Computed values

Crystal	Space group	System	expt.	Method	Result
Hf4SnS9Se	P3m1	-	-	rev-vdW-DF2	mean electron effective mass 0.55 m_e
Ga7N3As4	R3m	at a pressure of 8 GPa	-	r2SCAN+D3(BJ)	calculated band gap 0.00 eV
NbSnS2Se2	P-3m1	biaxial ε∥ = -0.5%, (0001) plane	-	v2-sregTM	density of states within about 0.2 eV of the Fermi level 0.363 states/eV per atom
LaLuAsBi	R3m	-	-	rSCAN	density of states within about 0.2 eV of the Fermi level 0.132 states/eV per atom
ordered Mg0.5Zn0.5Ge0.5Si0.5As2	I-4	-	-	HSE06	calculated smallest direct gap 1.733 eV
ordered W0.5Mo0.5Pd2	P4/mmm	shear strain of +1.5% between the [001] and [110] directions	-	r2SCAN+rVV10	reflectance at 589 nm 62.58 %; refractive index at 589 nm 2.392; extinction coefficient at 589 nm 3.749; refractive index at 193 nm 1.079; extinction coefficient at 193 nm 2.420
Pb4Fe3O8Cl	P4/mmm	at 3 GPa	Pb4Fe3O8Cl (P4/mmm) at ambient pressure: a = 3.915, c = 15.309 Å (295 K, neutron powder diffraction); Pb4Fe3O8Cl (hematophanite, P4/mmm) at ambient pressure: density = 7.7 g/cm³	r2SCAN	lattice constant a 3.893 Å; lattice constant c 15.20 Å; density 8.361 g/cm³; mean distance to the nearest neighbour 2.167 Å; shortest distance from Pb to its first shell of neighbours 2.393 Å; longest distance from Pb to its first shell of neighbours 2.765 Å
CaPtO3	Cmcm	+2.25% shear strain between [100] and [010]	-	r2SCAN	mean electron effective mass 1.08 m_e
Hf2Sn3S4Se6	P3m1	+0.75% biaxial strain in the (0001) plane	-	LDA	hole mass (harmonic mean over directions) 0.268 m_e
VTeS	P2/m	ferromagnetic (010) sheets with alternating magnetization	-	HSE06+D3(BJ)	density of states within about 0.4 eV of the Fermi level 0.261 states/eV per atom; spin polarisation near the Fermi level 12.87 %; largest spin moment on one atom 1.564 μB
KYIn2Cl6	R3	-	-	DD-RSH-CAM	calculated smallest direct gap 5.952 eV
Sr2OTe	P4/nmm	-	-	PBEsol	mean electron effective mass 0.34 m_e
MgLaAgSn2	I-4m2	-	-	TPSS	density of states within about 0.2 eV of the Fermi level 0.589 states/eV per atom
Nb3Pd4Si4	Immm	-	-	PBEsol	density of states within about 0.4 eV of the Fermi level 0.600 states/eV per atom
ZrMoSi	Pnma	-	-	PET-OMat-S (machine-learned potential)	volume 17.0 Å³/atom
Hf4Ag3PdCu4	Pmm2	-	-	PBEsol	volume 16.1 Å³/atom
Cs2Mg2Zn6As3P3	C2	C2 order with 67% unlike pairs	-	PET-OMat-S (machine-learned potential)	volume 24.0 Å³/atom
delafossite AgInO2	R-3m	-3% biaxial strain in the (11-20) plane	unstrained AgInO2 (3-layer polytype, R-3m): smallest direct gap = 3.0 eV (powder, diffuse reflectance)	PBEsol	calculated smallest direct gap 1.214 eV
K2SiBr6	I4/m	-	-	PBEsol	bulk modulus 14 GPa
ordered Na0.75Li0.25BC	P-6m2	-	-	HSE03	calculated band gap 0.43 eV
PNO2F6	C2/m	-	-	DD-PBE0	calculated band gap 9.88 eV
MgCu2SiSSe3	Cm	biaxial ε∥ = +1.6%, (001) plane	-	HSE06	volume 21.6 Å³/atom
PbZnS2	P4/mmm	-	-	N12-SX	density of states within about 0.2 eV of the Fermi level 0.132 states/eV per atom
AgGaSe2	P-4m2	-	AgGaSe2 (I-42d): formation enthalpy = -239.4 kJ/mol (298 K, EMF)	PBEsol	formation energy -0.38 eV/atom